Simulation summary

Task: estimate the HSE03 result for GeSi2N4 (space group Pm).
Answer: theoretical VBM–CBM gap 5.03 eV

Task: estimate the r²SCAN result for the (0001) surface of AuAl (space group P63/mcm) (9.5 Å film).
Answer: theoretical VBM–CBM gap 0.00 eV
Measurements on bulk AuAl (phase not stated) find a band gap of 0 eV (metallic, no gap).

Q: What does r²SCAN give for a (10-10) thin film of Nb₄V₂C₃ (~9 Å slab cut parallel to {11-20} of the hexagonal parent structure, with Hf occupying the outermost Nb sites)?
A: The theoretical VBM–CBM gap is 0.00 eV.

Q: What does HISS give for the (001) surface of ZrTa5Ru6 (space group P2/m) (13.6 Å film)?
A: The theoretical VBM–CBM gap is 0.00 eV.

Q: What does r²SCAN give for Ge5Si (space group P21/m)?
A: The theoretical VBM–CBM gap is 0.51 eV.

Task: estimate the r²SCAN+SOC result for orthorhombic RhPd₂Pt₆ (space group Immm, no. 71).
Answer: theoretical VBM–CBM gap 0.00 eV

Q: What does GGA-PBEsol give for tetragonal Pd₃ZnIn₂(101) (space group P4/mmm, no. 123) (film thickness 6.0 Å)?
A: The theoretical VBM–CBM gap is 0.00 eV.

Q: What does HSE06 give for Li2O (space group Fm-3m)?
A: The theoretical VBM–CBM gap is 6.66 eV.
When Li2O (Fm-3m) is measured, the band gap is 8.0 eV.

Q: What does HSEsol give for the (101) surface of V5Si3 (space group I4/mcm) (8.4 Å film)?
A: The theoretical VBM–CBM gap is 0.00 eV.
As measured, bulk V5Si3 (I4/mcm) has a band gap of 0 eV (metallic, no gap).

Q: What does HSE06 give for hexagonal CaLa₂Au₆ (space group P6/mmm, no. 191)?
A: The theoretical VBM–CBM gap is 0.00 eV.

Q: What does HSE06 give for monoclinic AcLaS₄(010) (space group Cm, no. 8) (film thickness 7.7 Å)?
A: The theoretical VBM–CBM gap is 2.46 eV.

Task: estimate the HSE12 result for tetragonal LaYMg₄Cd₂ (space group P4/mmm, no. 123).
Answer: theoretical VBM–CBM gap 0.00 eV

Q: What does HSE06 give for the (110) surface of RbKCl2 (space group Fm-3m) (10.8 Å film)?
A: The theoretical VBM–CBM gap is 5.41 eV.

Task: estimate the HSE06 result for tetragonal Nb₄NiP(101) (space group P4/mcc, no. 124) (film thickness 5.8 Å).
Answer: theoretical VBM–CBM gap 0.00 eV

Q: What does PBEsol+D3(BJ) give for kaolinite (H₄Al₂Si₂O₉)?
A: The theoretical VBM–CBM gap is 5.09 eV.

Task: estimate the GGA-PBEsol result for monoclinic Hf₂CoNiGe₄ (space group Pm, no. 6).
Answer: theoretical VBM–CBM gap 0.00 eV